DFT results

Within PET-OMat-S (machine-learned potential), chalcopyrite cadmium tin diarsenide is found to have an atomic volume of 29.6 Å3/atom.

Within vdW-DF2, indium(II) sulfide in Pnnm, No. 58 (-3.6% biaxial strain in the (100) plane) is found to have an atomic volume of 28.1 Å3/atom. Experimentally, unstrained InS (Pnnm) has a volume of 23.29 Å³/atom (diffraction).

ordered Sn₀.₆Ge₀.₁Si₀.₃ in R3m, No. 160 was studied in PET-OMAD-S (machine-learned potential), where its atomic volume equals 28.6 Å3/atom.

Within DFT-PBEsol, Be1 Mn3 Te4 in Cm, No. 8 is found to have an atomic volume of 26.9 Å3/atom.

Within DFT (LDA), Mg2 O1 S3 Zr1 in Cm, No. 8 is found to have an atomic volume of 20.0 Å3/atom.

Within BLYP, CsInBr2 in R-3m (+2.25% biaxial strain in the (0001) plane) is found to have an atomic volume of 48.3 Å3/atom.

Cu1 Ni2 Pt1 in P4/mmm, No. 123 was studied in DFT-r2SCAN, where its atomic volume equals 12.1 Å3/atom.

Al1 Co1 Cu2 in Pmmm, No. 47 was studied in DFT-r2SCAN, where its atomic volume equals 11.5 Å3/atom.

TiAlO3 in R-3 (+1% biaxial strain in the (0001) plane) was studied in r²SCAN+D3(BJ)-ATM, where its atomic volume equals 9.6 Å3/atom.

La1 Mg3 in Fm-3m, No. 225 was studied in DFT-r2SCAN, where its atomic volume equals 26.2 Å3/atom. Experiment gives it a volume of 26.16 Å³/atom (diffraction).

Within DFT-PBEsol, Ag1 Br1 I5 Na2 Y1 in P1, No. 1 is found to have an atomic volume of 36.6 Å3/atom.

Al1 As1 Ga3 N3 in P3m1, No. 156 was studied in r²SCAN+SOC, where its atomic volume equals 13.7 Å3/atom.

Cd3 Hf1 Mg3 O8 in C2/m, No. 12 was studied in optB88-vdW, where its atomic volume equals 12.6 Å3/atom.

Hg5Se2Te3 in R3m (+1.5% uniaxial strain along [1-100]) was studied in DFT (LDA), where its atomic volume equals 31.7 Å3/atom.

Within DFT-r2SCAN, Ag1 S1 Tl1 in P-6m2, No. 187 is found to have an atomic volume of 24.5 Å3/atom.

Within r²SCAN+D3(BJ), A15 Ta₃Sb is found to have an atomic volume of 18.0 Å3/atom. In experiments on it, the volume is 18.24 Å³/atom (diffraction).